First-principles data

Ti3SiC in Cmcm / HSE06 hybrid DFT / volume: 13.3 Å³ per atom
ZrPo in P63/mmc / r2SCAN meta-GGA / volume: 26.5 Å³ per atom [measured: volume = 24.30 Å³/atom (diffraction)]
Cu2 Hg1 S2 Te2 Zr1 in C2, No. 5 / PET-OMat-S (machine-learned potential) / lowest optical phonon at the zone centre (negative if imaginary): 36.34 cm⁻¹
Br6 K1 La1 Li2 in R3, No. 146 / sX-LDA / computed smallest direct gap: 5.215 eV
C6H10Br2HgN2S4 in P-1 / rVV10 (remark: doubtful) / hole mass (harmonic mean over directions): 3.541 m_e
CsCaSbCl6 in P312 / MGGAC / computed band gap: 4.17 eV
Mg1 Pd2 Zr1 in P4/mmm, No. 123 / PET-MAD-S 1.6 (machine-learned potential) / bulk modulus: 85 GPa
MgSr in Pm-3m / r2SCAN meta-GGA / bulk modulus: 21 GPa
Au1 Ba5 Zn4 in P4/mmm, No. 123 / PET-MAD-S 1.6 (machine-learned potential) / volume: 33.2 Å³ per atom
Co6 Ge3 Si1 in Cm, No. 8, uniaxial strain ε = -2.4% along [001] / r2SCAN meta-GGA / lattice constant a: 11.65 Å / lattice constant b: 3.854 Å / lattice constant c: 6.469 Å / density: 8.250 g/cm³ / mean distance to the nearest neighbour: 2.275 Å / shortest distance from Si to its first shell of neighbours: 2.224 Å
Hf1 Ni2 Pd1 Si4 in Pm, No. 6, uniaxial strain ε = +2.4% along [001] / mBEEF / density of states within about 0.2 eV of the Fermi level: 0.413 states/eV per atom
ZrSnS2Te2 in P-3m1 / r2SCAN+rVV10 / reflectance at 589 nm: 35.06 % / refractive index at 589 nm: 3.638 / extinction coefficient at 589 nm: 0.947 / refractive index at 193 nm: 1.435 / extinction coefficient at 193 nm: 2.065